Computed values

Calculations on Na4AuBr2Cl (space group P2/m) with optB88-vdW yield an enthalpy of formation of -1.47 eV per atom.
With hybrid DFT (HSE06), we obtain for MgMoSe4 (space group C2/c) (under biaxial strain of +3% in the (010) plane) a calculated electronic band gap of 0.49 eV.
Calculations on Ti3Pt (space group Pm-3n) (+2% biaxial (111) strain at constant perpendicular cell length) with MEAM (force field) yield an E(ε) − E(0) of 13.74 meV/atom and an average in-plane normal stress (+ tensile, − compressive) of 6.361 GPa.
With SevenNet-0 (machine-learned potential), we obtain for rhombohedral perovskite KNbO3 an enthalpy of formation of -2.48 eV per atom. As measured, KNbO3 (orthorhombic perovskite, Amm2) has a formation enthalpy of -1336 kJ/mol (powder, 298 K, oxide melt solution calorimetry with thermochemical cycle).
Calculations on MoRuIrO6 (space group P3m1) with hybrid DFT (HSE06) yield a DOS near E_F (about ±0.2 eV) of 0.161 states/eV per atom, a spin polarization near E_F of 20.15 %, an elastic modulus C11 of 400.1 GPa, an elastic modulus C12 of 366.1 GPa, an elastic modulus C13 of 202.1 GPa and an elastic modulus C33 of 558.6 GPa.
Calculations on MnTeF (space group P3m1) (lattice fixed to that of MnSeF) with hybrid DFT (HSE06) yield a calculated electronic band gap of 0.00 eV.
With DFT (LDA), we obtain for ordered Ba0.5Ca0.5CdAg (space group P-3m1) a calculated electronic band gap of 0.00 eV.
With rev-vdW-DF2, we obtain for ScGeTe3 (space group P-31m) a lowest ω_opt(Γ) (< 0 if imaginary) of 59.15 cm⁻¹.
Calculations on AuScS2 (space group R-3m) with DFT-PBEsol yield a mean atomic volume of 22.0 Å³ per atom.
With DFT-PBEsol, we obtain for Ba2TiPbO6 (space group Fm-3m) a K_0 of 148 GPa.
With DFT (r2SCAN), we obtain for BaSr3Bi2O (space group Immm) a mean atomic volume of 33.5 Å³ per atom.
Calculations on Li2LaLuTe4 (space group P2/m) with r2SCAN+D3(BJ) (remark: doubtful: it includes the strain energy of another functional's geometry) yield an enthalpy of formation of -1.52 eV per atom.
Calculations on Pt2Si2S5O (space group Cm) with r2SCAN+rVV10 yield a mean atomic volume of 19.5 Å³ per atom.
With DFT-PBEsol, we obtain for MgLuAlO4 (space group Imma) a mean atomic volume of 11.5 Å³ per atom.
Calculations on MgAl2Se4 (space group R-3m) with HSE06+D3 yield an a of 3.867 Å, a lattice constant c of 39.03 Å, a mass per unit volume of 3.885 g/cm³ and a nearest-neighbor distance averaged over all atoms of 2.387 Å.
Calculations on LiAuF4 (space group I4/mcm) with DFT (LDA) yield a calculated electronic band gap of 1.41 eV.